| compound | symmetry | case | theory | remark | result | observed |
|---|---|---|---|---|---|---|
| ScBS₂O | Cc, No. 9 | - | MACE-MPA-0 (machine-learned potential) | - | Hill-averaged shear modulus G_H 43.14 GPa; E_VRH 112.0 GPa; highest Γ-point phonon frequency of the simulation cell 1190 cm-1; ν (Hill average) 0.298; longitudinal sound velocity v_l (polycrystalline) 7.068 km/s; transverse sound velocity v_t of the polycrystalline aggregate 3.789 km/s | - |
| SrAu₂O₄ | I4₁/a, No. 88 | Va_{Au}⁰ defect, 28-atom cell | PBE+D3(BJ) | - | total spin magnetic moment of the cell 3 Bohr magnetons; largest local spin magnetic moment μ_spin 0.522 Bohr magnetons | - |
| SiGe | P6̄m2, No. 187 | - | r2SCAN | - | mean atomic volume 21.3 A^3/atom | - |
| BiFe2AlO6 | R3 | Ti substituting for Bi, 1 in 4 | HSE06 | - | computed largest energy gap near the Fermi level 1.898 eV; computed HOMO-LUMO gap 0.220 eV; total spin magnetic moment of the cell 1 Bohr magnetons; largest local spin magnetic moment μ_spin 3.958 Bohr magnetons | - |
| CoSbS (cobalt sulfoantimonide) | P2₁3, No. 198 | Va_{Co}⁰ defect, 24-atom cell | revPBE | - | computed HOMO-LUMO gap 0.000 eV | - |
| Cs2PtC2 | P-3m1 | (11-20) surface, 11.5 Å film | HSE06@PBE | - | ionization energy 2.58 eV | - |
| NiPt(112̄0) slab | R3̄m, No. 166 | 9.4 Å film | MEAM (force field) | - | E_surf 2.10 J/m^2 | - |
| zinc-blende gallium mononitride | F4̄3m, No. 216 | - | PET-OMAD-S (machine-learned potential) | - | mean atomic volume 11.4 A^3/atom | GaN (P63mc): volume 11.52 Å³/atom (diffraction) |
| hexagonal close-packed lanthanum metal(0001) slab | - | 8.9 Å film | r2SCAN | - | E_surf 0.80 J/m^2 | - |
| corundum-type In2O3 | R-3c | (0001) surface, 9.7 Å film | MS2 | - | computed E_gap 1.68 eV | bulk In2O3 (corundum (α), R-3c): optical gap 3.7 eV |
| TaPbSeS | P31m | - | LDA | - | mixing enthalpy with respect to P6̄m2 TaPbSe₂ and P6̄m2 TaPbS₂ -1.294 meV atom⁻¹ | - |
| In2Sb2Se3Te3 | Imm2 | - | rSCAN | doubtful: it includes the strain energy of another functional's geometry | formation enthalpy -0.18 eV per atom | - |
| rock-salt ZrN | Fm-3m | (001) surface, 6.9 Å film | LDA | doubtful: it includes the strain energy of another functional's geometry | E_surf 1.82 J/m^2 | - |
| In2TeSe | - | (110) film, about 9 Å thick ({100} on the underlying cubic axes) | HSE06 | - | computed E_gap 0.00 eV | - |
| RuCoGeSi(100) slab | P2₁, No. 4 | 13.9 Å film | PBEsol | - | computed E_gap 0.00 eV | - |
| MoTe₂ (molybdenum(IV) telluride) | - | 2D form | HSE06 | - | ionization energy 5.23 eV | - |
| EuLu₃Hg₂Cd₂ | P4̄m2, No. 115 | - | MACE-MPA-0 (machine-learned potential) | - | transverse sound velocity v_t of the polycrystalline aggregate 1.586 km/s; elastic Debye temperature θ_D 178.7 K | - |
| MgGeP2 | I-42d | neutral Ge vacancy, 32-atom cell, from the pure elements | r2SCAN+D3(BJ) | doubtful: it includes the strain energy of another functional's geometry | energy of formation 3.56 eV | - |
| hexagonal tungsten silicide(0001) slab | - | 8.8 Å film | HSE06 | - | WF 4.35 eV | WSi2 (I4/mmm): work function 4.62 eV |
| La3Ni2B2N3 | I4/mmm | - | PET-OMat-S (machine-learned potential) | - | formation enthalpy -1.07 eV per atom | - |
| NaLiNb₂O₆ | R3, No. 146 | Nb_{Li}⁰ defect, 40-atom cell | LAK | doubtful: the moment doesn't fit the electron count, so bands are partly filled on this k-mesh | total spin magnetic moment of the cell 0.860 Bohr magnetons; largest local spin magnetic moment μ_spin 0.135 Bohr magnetons | - |
| diamond cubic elemental silicon(110) slab | Fd3̄m, No. 227 | 13.6 Å film, hydrogen-capped | PBE | - | electron affinity (EA) 3.74 eV | - |
| TiSiC₂ | P3m1, No. 156 | Nb_{Ti} defect (site 3 of 4), 1 in 12 | PBE | doubtful | total spin magnetic moment of the cell 0.001 Bohr magnetons; largest local spin magnetic moment μ_spin 0.000 Bohr magnetons | - |
| PtCuAl₄ | I422, No. 97 | Zn_{Al} defect, 1 in 16 | PBE | - | density of states within about 0.4 eV of the Fermi energy 0.374 states/eV per atom | - |
| CdZnSe₂(010) slab | Cm, No. 8 | 6.2 Å film | HSE06 | - | electron affinity (EA) 3.47 eV | - |
| Rb₂SnO₂(100) slab | P2₁2₁2₁, No. 19 | 5.9 Å film | PBE | - | electron affinity (EA) 0.98 eV | - |
| Ta₂Si (ditantalum silicide) | - | thin (101)-oriented layer, about 10 Å thick, with Pb for the outermost Si | PBEsol | - | density of states within about 0.2 eV of the Fermi energy 0.748 states/eV per atom | - |
| GeSiO₄ | P2₁/c, No. 14 | Si_{Ge}⁰ defect, 36-atom cell, from the pure elements | r2SCAN | doubtful: it includes the strain energy of another functional's geometry | energy of formation -2.79 eV | - |
| SnO2 | P3121 | - | PBE | - | static dielectric constant ε_0 7.6 | SnO2 (cassiterite, P42/mnm): static permittivity 14 (natural mineral, dielectric-liquid separation method) |
| rhombohedral indium(II) selenide | - | - | PBE+D3(BJ) | - | lattice constant a 4.038 Å; lattice parameter c 24.90 Å | a = 4.015 Å (rhombohedral) |
| Sc3AlN4 | R-3m | (11-20) surface, 7.8 Å film | SCAN | - | electron affinity (EA) 2.93 eV | - |
| MoSi₅C₆ | Cm, No. 8 | P_{C} defect (site 6 of 6), 1 in 18 | PBEsol | - | density of states within about 0.4 eV of the Fermi energy 0.159 states/eV per atom | - |